According to SCAN+rVV10, Mo2GaC MAX phase in P63/mmc has an energy of formation of -0.12 eV/atom.

At the PBEsol level, monoclinic InGaAlPTe₃ in Cm, #8 shows an energy of formation of -0.30 eV/atom.

According to optB86b-vdW, monoclinic BaNi₂As₂ in C2/m, #12 has an energy of formation of -0.70 eV/atom.

At the MACE-MPA-0 (machine-learned potential) level, tetragonal BeZnSnPbAs₄ in I4̄, #82 shows an energy of formation of -0.10 eV/atom.

At the LDA level, orthorhombic Sr₂HfS₄ in Pbam, #55 (remark: doubtful: it includes the strain energy of another functional's geometry) shows an energy of formation of -2.04 eV/atom.

According to SCAN+rVV10, Rb2SnZn2Te4 in C2/m (remark: doubtful: it includes the strain energy of another functional's geometry) has an energy of formation of -0.66 eV/atom.

According to r2SCAN+D3(BJ), trigonal Pd₃SeS₅ in P3m1, #156 has an energy of formation of -0.32 eV/atom.

At the HSE06 level, trigonal KCdTlCl₆ in P312, #149 shows an energy of formation of -1.25 eV/atom.

At the r2SCAN level, tetragonal La₅YAu₄Ag₂ in I4mm, #107 shows an energy of formation of -0.66 eV/atom.

According to r2SCAN, Na2HgSiSe4 in I-42m has an energy of formation of -0.79 eV/atom.

At the AM05 level, rhombohedral Ti₂PtNiGe₂ in R3m, #160 (remark: doubtful: it includes the strain energy of another functional's geometry) shows an energy of formation of -0.78 eV/atom.

At the HSE06 level, trigonal HfAlSi in P3₂12, #153 (remark: doubtful: it includes the strain energy of another functional's geometry) shows an energy of formation of -0.29 eV/atom.

At the LDA level, rhombohedral Rb₄BeP₂ in R3̄m, #166 shows an energy of formation of -0.38 eV/atom.

At the PBEsol level, hexagonal Ti₆RuTe₂ in P6̄2m, #189 shows an energy of formation of -0.48 eV/atom.

According to LDA, monoclinic Ga₆P₃SbAs₂ in Cm, #8 has an energy of formation of -0.30 eV/atom.

According to r2SCAN, tetragonal W₃Cu₂ in I4/mmm, #139 has an energy of formation of 0.35 eV/atom.

At the PET-MAD-S 1.6 (machine-learned potential) level, AgIn5Te8 in P-42m shows an energy of formation of -0.45 eV/atom. Experimentally, AgIn5Te8 (P-42m) has a formation enthalpy of -507 kJ/mol (at 298 K, by electromotive force measurements).

At the HSE06 level, rhombohedral CsCu₄P₃ in R3̄m, #166 shows an energy of formation of -0.04 eV/atom.

At the r2SCAN level, monoclinic MgSnN₂ in Cm, #8 shows an energy of formation of -0.44 eV/atom.

According to PET-MAD-S 1.6+D3(BJ) (machine-learned potential), cubic K₂PbZnF₆ in Fm3̄m, #225 has an energy of formation of -2.75 eV/atom.

According to MACE-MPA-0 (machine-learned potential), hexagonal NaBeAs in P6̄m2, #187 has an energy of formation of -0.39 eV/atom.

According to r2SCAN+rVV10, tetragonal Ir₂CoAl₃ in P4/mmm, #123 has an energy of formation of -0.87 eV/atom.

At the vdW-DF3-opt1 level, Cd3Be2SSe4 in R3m shows an energy of formation of -0.60 eV/atom.

At the vdW-DF-cx level, monoclinic ordered Hg₀.₇₅Zn₀.₂₅Se₀.₂₅Te₀.₇₅ in Cm, #8 (remark: doubtful: it includes the strain energy of another functional's geometry) shows an energy of formation of -0.19 eV/atom.